First-principles data

## orthorhombic In<sub>5</sub>Pd<sub>7</sub> (space group Immm)
r²SCAN results
K<sub>0</sub>: 136 GPa

## η-Cu<sub>2</sub>OTi<sub>4</sub>
r²SCAN results
K<sub>0</sub>: 166 GPa

## hexagonal CrGa<sub>6</sub>Ti<sub>11</sub> (space group P-62m)
r²SCAN results
K<sub>0</sub>: 119 GPa

## Y2NiRh3Ge4 (space group P-4m2)
r²SCAN results
K<sub>0</sub>: 141 GPa

## TiTcO4 (space group P2/c)
r2SCAN+U results
K<sub>0</sub>: 232 GPa

## trigonal Mn<sub>3</sub>N<sub>4</sub> (space group P-3m1)
r2SCAN+rVV10 results
K<sub>0</sub>: 86 GPa

## monoclinic N<sub>8</sub>Nb<sub>4</sub>Zr<sub>3</sub> (space group Cm)
r²SCAN results
K<sub>0</sub>: 265 GPa

## monoclinic Fe<sub>12</sub>O<sub>30</sub>PV<sub>5</sub> (space group C2)
r2SCAN+U results
K<sub>0</sub>: 129 GPa

## CoPdGe (space group P4/nmm)
r²SCAN results
K<sub>0</sub>: 162 GPa

## monoclinic nickel diphosphate (Ni<sub>2</sub>P<sub>2</sub>O<sub>7</sub>) (space group Cc)
r2SCAN+U results
K<sub>0</sub>: 126 GPa

## triclinic Mg<sub>4</sub>N<sub>4</sub>Ti (space group P-1)
r²SCAN results
K<sub>0</sub>: 132 GPa

## monoclinic H<sub>3</sub>Mg<sub>4</sub>NO<sub>8</sub>Si<sub>2</sub> (space group Cm)
r2SCAN+rVV10 results
K<sub>0</sub>: 69 GPa

## orthorhombic BeNb<sub>3</sub>O<sub>6</sub> (space group Cmc2<sub>1</sub>)
r²SCAN results
K<sub>0</sub>: 154 GPa

## orthorhombic AlIrMn<sub>4</sub> (space group Amm2)
r²SCAN results
K<sub>0</sub>: 119 GPa

## tetragonal AgBS<sub>2</sub> (space group I-42d)
r²SCAN results
K<sub>0</sub>: 99 GPa

## rhombohedral barium dichloride (BaCl<sub>2</sub>) (space group R-3m)
r2SCAN+rVV10 results
K<sub>0</sub>: 17 GPa
lab value: BaCl2 (Pnma): bulk modulus 47.2 GPa

## L12 Co<sub>3</sub>Pt
r²SCAN results
K<sub>0</sub>: 208 GPa

## LiFe3Ni3SiP3 (space group P-6m2)
r²SCAN results
K<sub>0</sub>: 148 GPa

## hexagonal CGa<sub>2</sub>Mn<sub>2</sub> (space group P6<sub>3</sub>/mmc)
r²SCAN results
K<sub>0</sub>: 118 GPa

## Ta2Ru3 (space group P2/m)
r²SCAN results
K<sub>0</sub>: 265 GPa

## YFeCo (space group Imma)
r²SCAN results
K<sub>0</sub>: 106 GPa

## orthorhombic F<sub>8</sub>H<sub>2</sub>Mo (space group Cmc2<sub>1</sub>)
r2SCAN+rVV10 results
K<sub>0</sub>: 15 GPa

## Ti8Co2CuC8 (space group Cmme)
r²SCAN results
K<sub>0</sub>: 229 GPa

## L12 PbPd<sub>3</sub>
r²SCAN results
K<sub>0</sub>: 146 GPa

## BeBP3 (space group I41md)
r²SCAN results
K<sub>0</sub>: 121 GPa

## trigonal AgSTeY (space group P3m1)
r2SCAN+rVV10 results
K<sub>0</sub>: 61 GPa

## Li2SiTeO6 (space group R3)
r²SCAN results
K<sub>0</sub>: 101 GPa

## monoclinic Al<sub>2</sub>GaInMn<sub>2</sub>Se<sub>2</sub>Te<sub>6</sub> (space group Pm)
r2SCAN+rVV10 results
K<sub>0</sub>: 35 GPa

## α-Cr<sub>2</sub>Ti
r²SCAN results
K<sub>0</sub>: 213 GPa
lab value: Cr2Ti (C14, P63/mmc): bulk modulus 159 GPa

## tetragonal CoO<sub>2</sub>Zn (space group P-4m2)
r2SCAN+U results
K<sub>0</sub>: 147 GPa

## orthorhombic bismuth trioxide (Bi<sub>2</sub>O<sub>3</sub>) (space group P2<sub>1</sub>2<sub>1</sub>2<sub>1</sub>)
r²SCAN results
K<sub>0</sub>: 57 GPa
lab value: Bi2O3 (alpha, monoclinic, P21/c): bulk modulus 85.4 GPa (powder, 300 K, high-pressure synchrotron XRD)

## CaB2O4 (space group Pbcn)
r²SCAN results
K<sub>0</sub>: 84 GPa